First-principles data

With r2SCAN, we obtain for CaAu4Pt2 [I4/mmm] an enthalpy of formation of -0.4 eV atom⁻¹. Calculations on Be3HgS4 [P-43m] with PBEsol yield a calculated electronic band gap of 2.3 eV. Calculations on beta-SnSe (+1.5% equibiaxial strain in (001)) with HSE06 yield a calculated minimum vertical band gap of 0.738 eV and a hole conductivity effective mass (directional harmonic mean) of 0.110 m₀. When unstrained SnSe (orthorhombic Pnma (layered, black-phosphorus-like)) is measured, the hole mass is 0.2 m_e (Shubnikov-de Haas oscillations). When unstrained SnSe (orthorhombic, Pnma) is measured, the smallest direct gap is 1.2 eV (300 K). Calculations on As4SO7 [P-1] (P = 4.5 GPa) with rev-vdW-DF2 yield an atomic volume of 14 Å³/atom. Calculations on Ge3SbO4F3 [P1] with G0W0+BSE yield a binding energy E_bind of the lowest momentum-direct exciton of 1.124 eV, a spectral position of the lowest-energy bright exciton of 4.057 eV and a BSE refractive index at 589 nm of 1.927. With PET-OMAD-S+D3(BJ) (machine-learned potential), we obtain for MgAl2GeO6 [P-3m1] (-2.4% equibiaxial strain in (0001)) an atomic volume of 10 Å³/atom. With r2SCAN+D3(BJ), we obtain for orthorhombic Sb2S3 ([001] axis strained by +1.5%, remaining dimensions unchanged) a mean NN distance of 2.501 Å, a shortest Sb nearest-neighbour distance of 2.465 Å and a largest Sb–ligand distance in the first coordination shell of 2.831 Å. Calculations on wurtzite CdS [P63mc] (-0.5% uniaxial strain along [1-100]) with mBEEF yield an average electron effective mass of 0.18 m₀. Experiment gives unstrained CdS (hexagonal, P63mc) an electron mass of 0.21 m_e.